GaVC2 (P63mc) | DFT (PBEsol) (remark: doubtful) | E_form: 0.48 eV atom⁻¹
Sr₂ZrTiO₆ (P4/m) | MACE-MPA-0+D3(BJ) (machine-learned potential) | E_form: -3.41 eV atom⁻¹
La₂AuCuSe₄ (Pma2) | SevenNet-0 (machine-learned potential) | E_form: -1.32 eV atom⁻¹
CO₂ (carbon dioxide) (P6₂22) | r2SCAN meta-GGA (remark: doubtful: it includes the strain energy of another functional's geometry) | E_form: -0.67 eV atom⁻¹
PbCaZrTiO6 (I-4) | SevenNet-l3i5+D3(BJ) (machine-learned potential) | E_form: -2.82 eV atom⁻¹
Mg2Cd2HgSe5 (C2) | WC (remark: doubtful: it includes the strain energy of another functional's geometry) | E_form: -0.74 eV atom⁻¹
In₃Sb₃SeS₅Te₃, 2D form | PET-MAD-S 1.6 (machine-learned potential) | E_form: -0.43 eV atom⁻¹
Au5CuSn6 (P-3m1) | r2SCAN meta-GGA (remark: doubtful: it includes the strain energy of another functional's geometry) | E_form: -0.12 eV atom⁻¹
Cd₅SSe₄ (Imm2) | PET-OMat-S (machine-learned potential) | E_form: -0.63 eV atom⁻¹
MgZn₃O₄ (Pm-3m) | PW91 | E_form: -1.69 eV atom⁻¹
Sn₄S₇Se (Pm) | PET-MAD-S 1.6+D3(BJ) (machine-learned potential) | E_form: -0.58 eV atom⁻¹
LiAgF₂ (Pmn2₁) | DFT (PBE) | E_form: -1.94 eV atom⁻¹
HfS₃ (hafnium trisulfide) (P2₁/m), 2D form, layer number N = 1 | PET-OMAD-S (machine-learned potential) (remark: doubtful: it includes the strain energy of another functional's geometry) | E_form: -1.27 eV atom⁻¹
tetragonal potassium bifluoride | r2SCAN meta-GGA | E_form: -2.44 eV atom⁻¹; vs experiment: formation enthalpy = -927.8 kJ/mol, or -2.404 eV/atom (298.15 K, evaluated thermochemical table)
1T-TiSe2 (P-3m1), sheet, 1 layer | DFT (PBEsol) (remark: doubtful: it includes the strain energy of another functional's geometry) | E_form: -1.11 eV atom⁻¹
D03 Fe3Ga (Fm-3m) | DFT (PBEsol) | E_form: -0.11 eV atom⁻¹
Al₂InNP₂ (Pm) | MACE-MPA-0 (machine-learned potential) | E_form: -0.47 eV atom⁻¹
Ti3IrSi4 (Pm) | r2SCAN meta-GGA | E_form: -0.66 eV atom⁻¹
In₂Ga₄As₃P₃ (Cm) | r2SCAN meta-GGA | E_form: -0.43 eV atom⁻¹
alpha-tin monosulfide, 2D form, layer number N = 1 | rVV10 | E_form: -0.47 eV atom⁻¹
In₃AlO₆ (Cm) | DFT (PBE) (remark: doubtful: it includes the strain energy of another functional's geometry) | E_form: -1.73 eV atom⁻¹
FePd (iron palladium) (P6₃/mmc) | PET-OMat-S (machine-learned potential) | E_form: 0.00 eV atom⁻¹
HfZrS₄ (P2/m), 2D form, layer number N = 1 | DFT-LDA (remark: doubtful: it includes the strain energy of another functional's geometry) | E_form: -1.64 eV atom⁻¹
Sb₂TeSe₂, 2D form | DFT (PBEsol) | E_form: -0.14 eV atom⁻¹